Simulation summary

Within rMS-RPBEl, ordered TiTaSe₃.₅Te₀.₅ [Pm] ((001)-plane biaxial strain: -3%) is found to have an average DOS within approximately ±0.4 eV of the Fermi level of 0.425 states/eV per atom.
Within DFT (PBEsol), As₅B₃In₅Sb₃ [R3m] is found to have an average DOS within approximately ±0.4 eV of the Fermi level of 0.250 states/eV per atom.
Within r2SCAN meta-GGA, Ag₂LaSi₂Sr [Pmma] (constrained to the SrLaZn₂Si₂ lattice) is found to have an average DOS within approximately ±0.4 eV of the Fermi level of 0.388 states/eV per atom.
Rh₂Si₂U [I4/mmm] was studied in PBEsol+SOC, where its average DOS within approximately ±0.4 eV of the Fermi level equals 1.314 states/eV per atom, its largest single-site spin moment (m_max) equals 1.226 μB and its magnitude of the largest atomic orbital magnetic moment equals 1.703 μB. In experiments on Rh2Si2U (I4/mmm), the ordered moment is 1.96 μB (powder, for U, 4.2 K, neutron diffraction).
W2V2STe7 [P3m1] (+1% biaxial strain in the (0001) plane) was studied in r2SCAN+rVV10, where its average DOS within approximately ±0.4 eV of the Fermi level equals 0.229 states/eV per atom, its spin polarization near the Fermi level equals 12.27 %, its largest single-site spin moment (m_max) equals 1.199 μB, its strain-induced change in total energy equals 2.219 meV atom⁻¹ and its average in-plane stress (tensile positive) equals 1.451 GPa.
AuMo₂Se₄ [Fd-3m] was studied in HSE06 hybrid DFT (remark: not the ground state), where its average DOS within approximately ±0.4 eV of the Fermi level equals 0.323 states/eV per atom, its spin polarization near the Fermi level equals 89.73 % and its largest single-site spin moment (m_max) equals 2.308 μB.
Zr3Pd3Al2Ga [Amm2] (Amm2 order with 33% unlike pairs) was studied in OFR2, where its average DOS within approximately ±0.4 eV of the Fermi level equals 0.491 states/eV per atom.
Within r2SCAN meta-GGA, HfZr6In [Amm2] (-0.8% uniaxial strain along [001]) is found to have an average DOS within approximately ±0.4 eV of the Fermi level of 1.153 states/eV per atom, a strain-induced change in total energy of 0.440 meV atom⁻¹ and a tension-positive uniaxial stress of -0.879 GPa.